RbIO3 (rubidium iodate) [Pmn21, no. 31] by LDA → cell volume per atom 16.8 Å^3/atom; vs measured: RbIO3 (Pm-3m): volume = 18.47 Å³/atom (diffraction)
Cs2BaCd2Se4 [C2/m, no. 12], [100] axis strained uniaxially by +1.2% by BEEF-vdW → cell volume per atom 37.9 Å^3/atom
YBr3 (yttrium bromide) [C2/m, no. 12] by rVV10 → cell volume per atom 34.4 Å^3/atom
MgAgZn2 [P4/mmm, no. 123] by r²SCAN → cell volume per atom 16.2 Å^3/atom
MgSiSb2 [Pna21, no. 33] by r²SCAN → cell volume per atom 30.3 Å^3/atom
CrAuSe4 [P2/m, no. 10] by r²SCAN → cell volume per atom 22.7 Å^3/atom
K2NaAs [F-43m, no. 216] by mBEEF → cell volume per atom 28.6 Å^3/atom
WVS3Se [P3m1] by rVV10 → cell volume per atom 18.9 Å^3/atom
Pt2CuGa [Fm-3m, no. 225] by r²SCAN → cell volume per atom 13.9 Å^3/atom
Ba2InO3Br [P4/nmm, no. 129], -2% equibiaxial strain in (001) by PBEsol → cell volume per atom 19.3 Å^3/atom
MgRuPdIn [F-43m, no. 216] by PBEsol → cell volume per atom 15.8 Å^3/atom
RbKPtF6 [P312, no. 149] by PBEsol → cell volume per atom 20.3 Å^3/atom
SrPd2Zn [R-3m] by BEEF-vdW → cell volume per atom 22.7 Å^3/atom
Y3Ru2Au [P4/mmm, no. 123] by r²SCAN → cell volume per atom 20.7 Å^3/atom
Rh7Ga [Fm-3m, no. 225], [001] axis strained uniaxially by +0.8% by PET-MAD-S 1.6 (machine-learned potential) → cell volume per atom 13.7 Å^3/atom
MgAgInSn [P3m1, no. 156] by r²SCAN → cell volume per atom 24.5 Å^3/atom